{"compound": "tetragonal Y4Se7", "space_group": "P-42m", "method": "r2SCAN+rVV10", "shear modulus [GPa]": 43, "Young's modulus [GPa]": 110}
{"compound": "monoclinic CuMgV2O7", "space_group": "Cc", "method": "r2SCAN+U", "shear modulus [GPa]": 32, "Young's modulus [GPa]": 84}
{"compound": "monoclinic Mg2Ru3O8", "space_group": "C2/m", "method": "DFT-r2SCAN", "shear modulus [GPa]": 50, "Young's modulus [GPa]": 135}
{"compound": "γ-CuTi-type ZrAg", "method": "DFT-r2SCAN", "shear modulus [GPa]": 51, "Young's modulus [GPa]": 133}
{"compound": "orthorhombic ScPdZn", "space_group": "Cmcm", "method": "DFT-r2SCAN", "shear modulus [GPa]": 46, "Young's modulus [GPa]": 122}
{"compound": "zinc-blende beryllium telluride", "method": "DFT-r2SCAN", "shear modulus [GPa]": 43, "Young's modulus [GPa]": 103}
{"compound": "KC2N3", "space_group": "P21/c", "method": "DFT-r2SCAN", "shear modulus [GPa]": 8, "Young's modulus [GPa]": 22}
{"compound": "monoclinic Ca2Ir2Si2B", "space_group": "C2/m", "method": "DFT-r2SCAN", "shear modulus [GPa]": 61.1, "Young's modulus [GPa]": 153}
{"compound": "orthorhombic Ba2MgS3", "space_group": "Pnma", "method": "r2SCAN+rVV10", "shear modulus [GPa]": 27, "Young's modulus [GPa]": 69}
{"compound": "Hf2Zr2O", "space_group": "C2/m", "method": "DFT-PBEsol", "shear modulus [GPa]": 66, "Young's modulus [GPa]": 171}
{"compound": "trigonal Sb4SiTe7", "space_group": "P-3m1", "method": "r2SCAN+D4", "shear modulus [GPa]": 22, "Young's modulus [GPa]": 52}
{"compound": "tetragonal Ca2HoZn3", "space_group": "P4/mmm", "method": "DFT-r2SCAN", "shear modulus [GPa]": 28, "Young's modulus [GPa]": 70}
{"compound": "antifluorite magnesium germanide", "space_group": "Fm-3m", "experiment": "shear modulus 46.9 GPa (single crystal, isotropic average of measured single-crystal elastic constants)", "method": "DFT-r2SCAN", "shear modulus [GPa]": 50, "Young's modulus [GPa]": 115}
{"compound": "monoclinic MnSbSe2Cl", "space_group": "C2/m", "method": "DFT-r2SCAN", "shear modulus [GPa]": 19, "Young's modulus [GPa]": 47}
{"compound": "cubic Ti3GaC4", "space_group": "Pm-3m", "method": "DFT-r2SCAN", "shear modulus [GPa]": 149, "Young's modulus [GPa]": 370}
{"compound": "rhombohedral HoTaC2", "space_group": "R-3m", "method": "DFT-r2SCAN", "shear modulus [GPa]": 170, "Young's modulus [GPa]": 409}
{"compound": "zinc-blende manganese mononitride", "method": "DFT-PBEsol", "shear modulus [GPa]": 33, "Young's modulus [GPa]": 97}
{"compound": "orthorhombic TaVW", "space_group": "Imma", "method": "DFT-r2SCAN", "shear modulus [GPa]": 103, "Young's modulus [GPa]": 271}
{"compound": "triclinic Ca3Al3N5", "space_group": "P-1", "method": "r2SCAN+rVV10", "shear modulus [GPa]": 66, "Young's modulus [GPa]": 168}
{"compound": "WC-type niobium mononitride", "experiment": "NbN (hexagonal epsilon-NbN, P63/mmc): shear modulus 200.5 GPa (ceramic, 300 K, ultrasonic interferometry); NbN (hexagonal): Young's modulus 480 GPa", "method": "DFT-r2SCAN", "shear modulus [GPa]": 226, "Young's modulus [GPa]": 553}
{"compound": "tetragonal CsSmSe4", "space_group": "P4/nbm", "method": "r2SCAN+rVV10", "shear modulus [GPa]": 21, "Young's modulus [GPa]": 54}
{"compound": "rhombohedral KScS2", "space_group": "R-3m", "method": "r2SCAN+rVV10", "shear modulus [GPa]": 36, "Young's modulus [GPa]": 89}
{"compound": "orthorhombic Cu2GeTe2Se", "space_group": "Imm2", "method": "DFT-r2SCAN", "shear modulus [GPa]": 25, "Young's modulus [GPa]": 67}
{"compound": "cubic BaAuSi", "space_group": "P2_13", "method": "DFT-r2SCAN", "shear modulus [GPa]": 26, "Young's modulus [GPa]": 68}